K2MnCoF6 (P4/mmm), +1.6% uniaxial strain along [100] / PET-OMat-S (machine-learned potential) (remark: not the ground state) / volume: 15 Å³/atom
cubic BAs (F-43m), +0.5% biaxial strain in the (001) plane / SevenNet-l3i5 (machine-learned potential) / energy relative to the unstrained cell: 0.407 meV/atom / mean in-plane stress, positive in tension: 0.931 GPa
K2FeP2O7 (#113) / PBE+U / magnetic moment: 0.0 μB/atom
SmPtCoGe2 (P4/nmm) / DFT (PBE) / volume: 18 Å³/atom
ordered Mg0.5Zn0.5O (#156) / DFT (PBEsol) / calculated smallest direct gap: 1.501 eV [experiment: Mg0.5Zn0.5O (alloy, P63mc): band gap 4.5 eV (film)]
MgAg3 (#194), lattice parameters set to MgCd3 values / PET-OMat-S (machine-learned potential) / lowest optical phonon at the zone centre (negative if imaginary): 24.31 cm⁻¹
MgGeV2O8 (#38) / HSE03 / calculated smallest direct gap: 1.898 eV
Ag (#225) / optB88-vdW / bulk modulus: 97 GPa [experiment: bulk modulus 101 GPa]
Mg2ZnO3 (#164) / DFT-LDA / hole mass (harmonic mean over directions): 1.068 m_e
LaYAl2O6 (#44), +1.5% equibiaxial strain in (001) / HSE06@PBE / calculated band gap: 6.1 eV
SrAg2Al2 (#139) / DFT (PBEsol) / formation energy: -0.2 eV/atom
Rb2SnPbI6 (#123) / DFT (PBEsol) / formation energy: -1.1 eV/atom